DFT results

We ran optB86b-vdW on Rh3Al4 (space group R-3m) and found that its density of states within about 0.2 eV of the Fermi level is 0.474 states/eV per atom.
When Ir substituting for Ge in Ge2As2Te5 (space group P-3m1) (1 in 8) is calculated with DFT-LDA (remark: doubtful), the net spin moment of the cell is 0.001 μB and the largest spin moment on one atom is 0.000 μB.
We ran GGA-PBEsol on a (100) slab of intermetallic Rh3Pt7 (space group C2/m) (20.6 Å film) and found that its calculated band gap is 0.00 eV.
When ScZr2Al3 (space group Imma) is calculated with rev-vdW-DF2 (remark: doubtful: it includes the strain energy of another functional's geometry), the energy of formation is -0.46 eV per atom.
We ran r²SCAN on a (010) thin film of MgCd4Se5 (magnesium cadmium selenide) (about 9 Å thick ({110} on the underlying cubic axes), with S for the outermost Se) and found that its electron affinity is 4.07 eV.
We ran GGA-PBEsol on As on the Ge site in Sr4GeTeI2 (space group P2/m) (1 in 4) and found that its calculated gap between filled and empty levels is 0.000 eV.
When Y3AlN4 (yttrium aluminum nitride) (space group Pm-3m) is calculated with HSE, the hole mass (harmonic mean over directions) is 0.257 m_e.
When a neutral Si-on-Fe antisite in CaFeNiSi2 (space group I-4m2) (45-atom cell) is calculated with r²SCAN+rVV10, the density of states within about 0.4 eV of the Fermi level is 0.487 states/eV per atom.
When a (010) slab of Pd4Ni2Ge2Si (space group Amm2) (10.9 Å film) is calculated with DFT-LDA, the work function is 4.91 eV.
We ran mBJ on Ag2HgSeI2 (space group Cmc21) and found that its hole mass (harmonic mean over directions) is 4.149 m_e.
We ran SCAN on Rb3KC4O4 (space group Amm2) (remark: doubtful: it includes the strain energy of another functional's geometry) and found that its energy of formation is -0.96 eV per atom.
When a neutral Sr antisite on the Pt site (4-fold site) in Sr2Pt4Si3 (strontium platinum silicide) (space group C2) (36-atom cell) is calculated with GGA-PBEsol, the density of states within about 0.4 eV of the Fermi level is 0.436 states/eV per atom.
When Tl on the Al site in intermetallic Sr3Ga2Al2 (space group C2/m) (1 in 8) is calculated with HSE, the substitution energy is 0.00 eV.
When Bi on the Te site (site 2 of 2) in CaIn2Te4 (calcium indium telluride) (space group Cccm) (1 in 16) is calculated with GGA-PBEsol, the net spin moment of the cell is 1 μB and the largest spin moment on one atom is 0.274 μB.
When RbAuCl4 (space group C2/c) is calculated with r²SCAN, the calculated widest gap near the Fermi level is 2.214 eV and the calculated gap between filled and empty levels is 2.214 eV. Experimentally, RbAuCl4 (C2/c) has an optical gap of 2.37 eV (layered ABX4 type, monoclinic, powder absorption spectroscopy).
When the neutral Rh self-interstitial in BaIrRhO6 (barium iridium rhodium oxide) (space group P312) (27-atom cell, from the pure elements) is calculated with r²SCAN (remark: doubtful: two programs disagree under PBEsol), the defect formation energy is -1.23 eV.
When Rb2CaBr4 (rubidium calcium bromide) (space group C2/m) is calculated with GGA-PBEsol, the bulk modulus is 15 GPa.
We ran r²SCAN on MgGa2Te4 (magnesium gallium telluride) (space group C2) and found that its volume is 32.6 Å³ per atom.
We ran r²SCAN on a neutral Sc monovacancy in intermetallic YScAgCu (space group P4mm) (32-atom cell) and found that its density of states within about 0.4 eV of the Fermi level is 0.728 states/eV per atom.
When a neutral Pt monovacancy in intermetallic PtPd9Zn2 (space group P4/mmm) (48-atom cell) is calculated with r²SCAN, the mean outward shift of the defect site's first shell of neighbours is -0.037 Å and the largest shift of a host atom is 0.064 Å.
When a (010) slab of In5NP3As (space group Cm) (8.1 Å film) is calculated with r²SCAN, the electron affinity is 4.17 eV.
When H on the O site (site 5 of 5) in BaTiO3 (barium titanium oxide) (space group C2221) (1 in 18) is calculated with MS1, the net spin moment of the cell is 0.942 μB and the largest spin moment on one atom is 0.375 μB.
When a neutral As vacancy (site 3 of 3) in Ga9NAs8 (space group P31m) (36-atom cell, from the pure elements) is calculated with GGA-PBEsol, the defect formation energy is 2.54 eV.
When a (100) slab of Ni2HfGe2 (nickel hafnium germanide) (space group I4/mmm) (7.6 Å film) is calculated with HSE, the calculated band gap is 0.00 eV.
We ran DFT-LDA on the (110) surface of MgTiIrAl (space group F-43m) (4.4 Å film) and found that its calculated band gap is 0.00 eV.
We ran GGA-PBEsol on a neutral H interstitial defect in Hf2S3 (hafnium sulfide) (space group R-3) (30-atom cell, S-rich) (remark: doubtful: it relaxed to a cell whose proportions differ from the given one's by over 8%) and found that its defect formation energy is 0.42 eV.
When Ga on the Si site (next to 3 Fe, 1 Si and 5 Ti) in FeTi2Si2 (iron titanium silicide) (space group C2/m) (1 in 12) is calculated with DFT-LDA (remark: doubtful: the average over energy may be far from the value at the Fermi level itself, and can even change the other way), the density of states within about 0.4 eV of the Fermi level is 0.703 states/eV per atom.
We ran HSE on a (100) thin film of intermetallic W2Pt4Ni3 (about 8 Å thick (on the ordered crystal's own axes), with Co for the outermost Ni) (remark: doubtful: the result may owe much to the strain of another method's geometry) and found that its work function is 4.29 eV.
We ran GGA-PBEsol on a neutral Nb antisite on the Hf site (site 1 of 2) in Hf2NbCr2C5 (hafnium niobium chromium carbide) (space group R3m) (40-atom cell) (remark: doubtful) and found that its density of states within about 0.4 eV of the Fermi level is 0.448 states/eV per atom, its spin polarisation near the Fermi level is -4.09 % and its largest spin moment on one atom is 1.452 μB.
When a neutral S vacancy in BeZnS2 (space group I-42d) (32-atom cell) is calculated with r²SCAN, the calculated widest gap near the Fermi level is 2.539 eV and the calculated gap between filled and empty levels is 2.539 eV.
When Ga on the Al site in intermetallic Hf2PtAl2 (space group P4/mbm) (1 in 16) is calculated with GGA-PBEsol, the substitution energy is -0.17 eV.
We ran GGA-PBEsol on a neutral Sc antisite on the Al site in intermetallic ScHfAl4 (space group F-43m) (48-atom cell, from the pure elements) and found that its defect formation energy is 1.47 eV.